First-principles data

Ru2PtNiSi4 (space group Pm, monoclinic) by SevenNet-0 (machine-learned potential) -> volume 14 Å³/atom
IrSn2 (space group Fm-3m, cubic) by optB88-vdW -> volume 22 Å³/atom; vs experiment: volume 21.22 Å³/atom (diffraction)
orthorhombic nickel monosilicide (space group Pnma, orthorhombic) by DFT (PBEsol) -> lattice constant a 5.082 Å, lattice constant b 3.376 Å, lattice constant c 5.506 Å, density 6.103 g/cm³, mean distance to the nearest neighbour 2.264 Å, shortest distance from Si to its first shell of neighbours 2.264 Å; vs experiment: a = 5.173, b = 3.338, c = 5.605 Å (diffraction, on the paper's own axes), density 5.93 g/cm³
Zr2As2ClBr, two-dimensional crystal by DFT (PBEsol) (remark: without LO-TO splitting) -> highest zone-center phonon frequency 275 cm-1
VNbC2 (space group P-6m2, hexagonal) by DFT (PBE) -> density 6.637 g/cm³, mean distance to the nearest neighbour 2.171 Å, lattice constant a 2.963 Å, lattice constant c 5.525 Å, mean distance from the V site to its 6 nearest neighbours 2.142 Å
Zr18FeCo4Si4 (space group Pm) by DFT (PBE) -> volume 19 Å³/atom
gadolinium copper oxide (Gd2CuO4) (space group I4/mmm, tetragonal), -0.5% uniaxial strain parallel to [001] by DFT (PBE) -> calculated band gap 0.0 eV; vs experiment: unstrained Gd2CuO4 (I4/mmm): band gap 1.41 eV (powder, diffuse reflectance)
PbSn4S2Te3 (space group I4mm, tetragonal) by r2SCAN meta-GGA (remark: doubtful: the gap is so narrow that the bands may be inverted) -> mean electron effective mass 0.23 m_e
α-elemental iron by DFT (PBE) -> density of states within about 0.2 eV of the Fermi level 0.928 states/eV per atom, mean Fermi velocity 4.220 10⁵ m/s, spin polarisation near the Fermi level 45.40 %, largest spin moment on one atom 2.137 μB; vs experiment: ordered moment 2.18 μB (for Fe, net of 3d and 4s parts, neutron diffraction)
ZrO2 (space group P42/nmc) by MACE-MPA-0+D3(BJ) (machine-learned potential) -> elastic constant C44 13.38 GPa, Poisson's ratio (Hill average) 0.374, longitudinal speed of sound in a polycrystal 6.628 km/s, transverse speed of sound in a polycrystal 2.971 km/s, elastic Debye temperature 441.6 K; vs experiment: Poisson's ratio 0.31 (tetragonal, TZP ceramic); ZrO2 (phase not stated): longitudinal speed of sound 7020 m/s (ceramic, sample density 5.70 g/cm3), transverse speed of sound 3660 m/s (ceramic, sample density 5.70 g/cm3)
YScAlN3 (space group I4mm, tetragonal), under 3 GPa by DFT (PBEsol) -> volume 11 Å³/atom
CoAg2Al (space group P3m1, trigonal) by DFT (PBE) -> density of states within about 0.2 eV of the Fermi level 0.633 states/eV per atom, mean Fermi velocity 3.964 10⁵ m/s, spin polarisation near the Fermi level -37.03 %